Simulation summary

crystal	symmetry	functional	result	measured
LiFe(HPO3)2	I-42d	r2SCAN+U	volume per atom 12 Å^3/atom	volume 11.66 Å³/atom (293 K, diffraction)
YCo3Zn2	P6/mmm	r2SCAN	Y 4d PDOS at EF (states/eV/Y atom) 0.43; Co 3d PDOS at EF (states/eV/Co atom) 0.30; Zn 3d PDOS at EF (states/eV/Zn atom) 0.008	-
La4AuTeSe2	P2/m	r2SCAN+rVV10	formation energy -1.8 eV atom⁻¹	-
ScTiAg4Al2	P4/mmm	r2SCAN	DOS(EF) 0.30 per eV per atom	-
Sc2CoP	Amm2	r2SCAN	DOS(EF) 0.44 per eV per atom	-
Hf2MnRh	P4/mmm	r2SCAN	volume per atom 16 Å^3/atom	-
Rb2BaCaCl6	P21/c	r2SCAN+rVV10	energy spacing of the two uppermost valence bands 0.00 eV	-
Nb12CuAl3	Pmmm	r2SCAN	volume per atom 17 Å^3/atom	-
CaMnF5	P21/c	r2SCAN+U	absolute value of the nuclear quadrupole coupling constant of manganese 60.9 MHz; highest-frequency Mn NQR line 18.2 MHz	-
RuSiON5H12F7	Pc	r2SCAN+rVV10	mean Bader basin volume V_Bader of Ru 11.6 Å³; mean Bader basin volume V_Bader of Si 2.3 Å³; mean Bader basin volume V_Bader of O 14.2 Å³; mean Bader basin volume V_Bader of N 13.3 Å³; mean Bader basin volume V_Bader of H 2.8 Å³; mean Bader basin volume V_Bader of F 14.6 Å³	-
Ag4Au2Sn	C2/m	r2SCAN	average interband ε₂ between 800 and 2500 nm 39	-
Y2Te3	R-3	r2SCAN+rVV10 shifted to the HSE06 gap	calculated offset of the absorption onset above the band gap 0.37 eV; optical absorption edge at 10 μm⁻¹ (direct transitions only) 2.30 eV; α at 589 nm (direct transitions only) 3.4 per μm; ideal solar cell efficiency η (thickness L = 0.5 μm, direct absorption) 19.0 %	-
BiSnF5	C2/c	r2SCAN	formation energy -2.4 eV atom⁻¹	-
FePd5Ga2	Pbam	r2SCAN	saturation magnetisation μ_0M_s 0.39 T; P(EF) -54 %	-
Nb2FeB2	Cmmm	r2SCAN	Nb 4d PDOS per atom integrated over occupied states 4.2; occupied Nb 4d band centre relative to EF -2.89 eV; Fe 3d PDOS per atom integrated over occupied states 6.6; occupied Fe 3d band centre relative to EF -2.33 eV; B 2p PDOS per atom integrated over occupied states 2.5; occupied B 2p band centre relative to EF -4.37 eV	-
AuGa8	I4/mmm	r2SCAN	ρλ figure of merit along the worst transport axis 7.70 ×10⁻¹⁶ Ω m²	-